DFT results

As measured, NbSe2 (P63/mmc) has a work function of 5.9 eV. Within vdW-DF-C09, an isolated sheet of niobium diselenide (P6_3/mmc, no. 194) (1-layer) is found to have a workfunction of 5.71 eV.
Within PBE, the (100) lanthanum monosilicide surface (Cmcm, no. 63) (4.6 Å thick film) is found to have a workfunction of 2.90 eV.
The (010) surface of TiTa (Cmmm) (13.7 Å film) was studied in PBEsol, where its workfunction equals 4.66 eV.
Within PBEsol, the (010) NbWSi4 surface (P2_1/m, no. 11) (6.9 Å thick film) is found to have a workfunction of 4.18 eV.
In the lab, GaP (F-43m) shows a work function of 4.7 eV. Within PBE, the (0001) gallium phosphide surface (R-3m, no. 166) (18.9 Å thick film) is found to have a workfunction of 4.59 eV.
Within PBE, the (11-20) HfNbAlC surface (P-3m1, no. 164) (8.0 Å thick film) is found to have a workfunction of 3.35 eV.
Within r2SCAN, the (001) FeB-type titanium monosilicide surface (5.0 Å thick film) is found to have a workfunction of 4.34 eV.
Within SCAN, a (001) slab of tantalum carbide (film thickness ~9 Å) is found to have a workfunction of 3.49 eV.
the (11-20) CoFe surface (P-6m2, no. 187) (7.4 Å thick film) was studied in PBE (remark: doubtful), where its workfunction equals 4.52 eV.
Experiment gives HfN (Fm-3m) a work function of 3.7 eV. the (10-10) hafnium nitride surface (P6_3/mmc, no. 194) (5.5 Å thick film) was studied in r2SCAN (remark: doubtful), where its workfunction equals 4.03 eV.
the (110) α-tin surface (H-terminated 18.8 Å slab) was studied in r2SCAN, where its workfunction equals 4.60 eV.
the (110) NiCu surface (Pm-3m, no. 221) (5.9 Å thick film) was studied in PBEsol, where its workfunction equals 5.15 eV.
Within PBE, the (101) surface of TiSb2 (I4/mcm) (6.6 Å film) is found to have a workfunction of 4.35 eV.
A (001) film of HfNi4As2 (about 8 Å thick (on the ordered crystal's own axes)) was studied in PBEsol, where its workfunction equals 4.68 eV.
Within PBE, the (100) CeCo2Si2 surface (I4/mmm, no. 139) (3.9 Å thick film) is found to have a workfunction of 3.93 eV.
Within PBEsol, a (101) slab of NiFe (film thickness ~10 Å) is found to have a workfunction of 5.04 eV.
Within r2SCAN, the (100) YTaGa6 surface (I4mm, no. 107) (6.0 Å thick film) is found to have a workfunction of 4.23 eV.
the (001) cadmium oxide surface (Fm-3m, no. 225) (11.8 Å thick film) was studied in AM05 (remark: doubtful), where its workfunction equals 4.80 eV.
Within PBE, the (110) surface of YNbPd (I4mm) (6.8 Å film) is found to have a workfunction of 2.65 eV.
A (001) slab of niobium (thickness of about 10 Å, with substitution of the outermost Nb by Ti) was studied in PW91, where its workfunction equals 2.73 eV.
The (110) surface of CoCuAl (F-43m) (3.9 Å film) was studied in PBEsol, where its workfunction equals 4.37 eV.
the (100) SrPd2Ge2 surface (I4/mmm, no. 139) (6.5 Å thick film) was studied in optB88-vdW, where its workfunction equals 3.76 eV.
the (10-11) RhRu2 surface (P-3m1, no. 164) (11.0 Å thick film) was studied in PBEsol, where its workfunction equals 4.74 eV.
Within PBEsol, the (100) Co3Pd4 surface (C2/m, no. 12) (15.7 Å thick film) is found to have a workfunction of 4.69 eV.
Within PBE, the (110) PdNiGaAl surface (P4mm, no. 99) (6.2 Å thick film) is found to have a workfunction of 4.60 eV.
the (100) B19 MoIr surface (Pmma, no. 51) (6.7 Å thick film) was studied in PBE, where its workfunction equals 4.90 eV.
the (100) FeB-type hafnium monosilicide surface (3.4 Å thick film) was studied in LDA, where its workfunction equals 2.98 eV.
Within r2SCAN, a (11-20) slab of molybdenum monocarbide (thickness of about 7 Å, with substitution of the outermost C by Si) is found to have a workfunction of 4.79 eV.
the (10-10) 3R-silver gallium oxide surface (3.5 Å thick film) was studied in PBEsol, where its workfunction equals 5.86 eV.
Within r2SCAN, the (110) WMoN surface (P2/m, no. 10) (9.9 Å thick film) is found to have a workfunction of 4.05 eV.
Within AM05, the (100) niobium diarsenide surface (C2/m, no. 12) (8.1 Å thick film) is found to have a workfunction of 4.37 eV.
Within LDA, the (10-10) surface of CaGa2 (P63/mmc) (11.7 Å film) (remark: doubtful: the cells may differ in a second way, such as a distortion that only some of them made, so their differences needn't come from the stated change) is found to have a workfunction of 4.35 eV.